{"formula": "wurtzite gallium phosphide", "case": "at a pressure of 1 GPa", "experimental value": "GaP (zinc blende, F-43m) at ambient pressure: highest zone-centre phonon 367 cm⁻¹ (Raman spectroscopy)", "xc": "PBEsol", "remark": "without LO-TO splitting", "highest Γ-point phonon frequency [cm^-1]": 372}
{"formula": "monoclinic TiMo2CN2", "sg": "Cm", "xc": "SevenNet-l3i5 (machine-learned potential)", "remark": "without LO-TO splitting", "highest Γ-point phonon frequency [cm^-1]": 629}
{"formula": "tetragonal Sr2CdO3", "sg": "I4/mmm", "xc": "r²SCAN", "remark": "without LO-TO splitting", "highest Γ-point phonon frequency [cm^-1]": 487}
{"formula": "Au2AgZn", "sg": "Fm-3m", "case": "at 16 GPa", "xc": "HSE06", "remark": "without LO-TO splitting", "highest Γ-point phonon frequency [cm^-1]": 189}